At the r2SCAN+rVV10 level, Ag3InF6 (R-3) shows a volume of 14.5 Å³/atom.

According to r2SCAN+rVV10, MgSnN2 (I4_1/amd) has a net magnetic moment of 0.00 μB/atom.

At the r²SCAN level, Sc3TiAs4 (Cmmm) shows a volume of 19.6 Å³/atom.

At the r²SCAN level, ZnBeTe2 (Pna21) shows a theoretical least direct gap of 2.35 eV.

According to r²SCAN, a (10-14)-oriented surface of Tl2Mg24Te13Se13 (R3) has a surface energy of 0.45 J/m2.

According to r²SCAN, PbMg16Hf15N32 (P-4m2) has a formation energy of -1.56 eV/atom.

According to r2SCAN+U, Pb4Fe3O8Cl (P4/mbm) has a volume of 14.8 Å³/atom. In experiments on Pb4Fe3O8Cl (P4mm), the volume is 14.70 Å³/atom (diffraction).

According to r²SCAN, a neutral Pt monovacancy in NbPtAl (Cmcm) (Pt-rich) has a formation energy of 3.48 eV.

According to r2SCAN+rVV10, Ca2PbF6 (Pnma) has a bulk modulus of 80 GPa.

At the r²SCAN level, AcTc2Ge2 (I4/mmm) (remark: the magnetic order is undecided) shows a net magnetic moment of 0.44 μB/atom.

At the HSE06 level, Cd3SiO5 (P4/nmm) shows a theoretical band gap of 2.52 eV.

At the r²SCAN level, AlTaO4 (C2/m) shows a shear modulus of 88 GPa and a Young's modulus of 229 GPa.